DFT results

1. GeO3Ti (Pm-3m): MACE-MPA-0 (machine-learned potential) Hill shear modulus 59.93 GPa, modulus of elasticity (Hill average) 159.5 GPa, elastic stiffness constant C11 271.9 GPa, elastic stiffness constant C12 99.64 GPa, elastic stiffness constant C44 46.84 GPa, polycrystalline Poisson's ratio ν (Hill average) 0.331
2. hexagonal molybdenum(IV) telluride, +1% [11-20] uniaxial strain: HSE06 computed smallest valence-to-conduction band gap at the same k-point 1.377 eV; vs measured: unstrained MoTe2 (P63/mmc): smallest direct gap = 1.03 eV (room-temperature photoluminescence)
3. VSnS4 (Imma): PBE average volume per atom 22.1 Å³/atom
4. Ni2Pd2Rh3 (R3m): PBE average volume per atom 13.7 Å³/atom
5. alpha-NiS (P63/mmc): HSE03 computed bandgap energy 0.00 eV; vs measured: band gap = 0.15 eV (hexagonal NiAs-type, low-temperature phase, single crystal, optical reflectivity)
6. SrZrO3 (P4/mbm): PBE0@PBE computed bandgap energy 5.93 eV
7. NiS3Sb (C2/m): LDA (remark: doubtful: it includes the strain energy of another functional's geometry) E_f -0.27 eV/atom
8. K2O6SbTa (P4/mmm), +3% [110] uniaxial strain: r2SCAN average volume per atom 12.8 Å³/atom
9. Ga3InN2Sb2 (R3m): LDA average volume per atom 19.9 Å³/atom
10. B2NP (Amm2): r2SCAN+D3(BJ) maximum first-shell bond length around nitrogen 1.588 Å
11. BKO6Si2 (P212121), under 3 GPa: r2SCAN+D3(BJ)-ATM computed smallest valence-to-conduction band gap at the same k-point 6.573 eV
12. GeN4Si2 (P21/m), biaxial ε_∥ = -1.6%, (001) plane: HSE06@PBE computed smallest valence-to-conduction band gap at the same k-point 5.236 eV
13. spinel cobalt rhodium oxide, biaxial ε_∥ = +1%, (001) plane: r2SCAN D_calc 7.042 g/cc, avg. NN distance r_NN 2.002 Å, minimum first-shell distance around O 1.981 Å, maximum first-shell bond length around oxygen 2.060 Å, strain perpendicular to the (001) plane -1.158 %
14. cubic sodium wolframate, biaxial ε_∥ = +1.6%, (001) plane: PBE m_h* (harmonic average over directions) 4.445 m_e, elastic strain energy 1.939 meV atom⁻¹, average of the two in-plane principal stresses (tension taken as positive) 1.453 GPa
15. ordered InP0.125As0.875 (R3), -0.75% [1-100] uniaxial strain: PBE average volume per atom 26.6 Å³/atom
16. ordered Si0.5Sn0.5 (Pmma): r2SCAN (remark: doubtful: it includes the strain energy of another functional's geometry) E_f 0.53 eV/atom
17. MgTlVO4 (Pnma): PBE+U maximum local spin moment 0.000 μB
18. GeS (germanium(II) sulfide), two-dimensional crystal, isotropic in-plane strain of +1%: PET-OMat-S (machine-learned potential) elastic strain energy 1.076 meV atom⁻¹, average in-plane stress (tensile positive) 0.408 N/m
19. AlC2TaTi2 (P63/mmc), biaxial ε_∥ = -1.2%, (0001) plane: PBEsol length of lattice vector a 3.052 Å, c-axis length 18.67 Å, D_calc 7.226 g/cc, avg. NN distance r_NN 2.223 Å, minimum first-shell distance around C 2.069 Å, maximum first-shell bond length around carbon 2.216 Å
20. ordered W0.5Mo0.5Te2, two-dimensional crystal, isotropic in-plane strain of -1.2%: LDA+SOC computed bandgap energy 0.95 eV
21. Mo2NbZr (P2/m): PBE+U (remark: doubtful) average electron speed at the Fermi level 4.437 10⁵ m/s
22. AlInO3 (R32), biaxial ε_∥ = -0.8%, (11-20) plane: MACE-MPA-0 (machine-learned potential) elastic strain energy 1.417 meV atom⁻¹, average of the two in-plane principal stresses (tension taken as positive) -2.594 GPa
23. CdTe (cadmium(II) telluride): PBE+D3(BJ) average volume per atom 34.3 Å³/atom; vs measured: volume = 34.01 Å³/atom (diffraction)
24. Pt3S3SeTe2, two-dimensional crystal, isotropic in-plane strain of -1%: PBE avg. NN distance r_NN 2.497 Å, distance between the outermost atomic planes 2.706 Å, minimum first-shell distance around S 2.456 Å, maximum first-shell bond length around sulfur 2.469 Å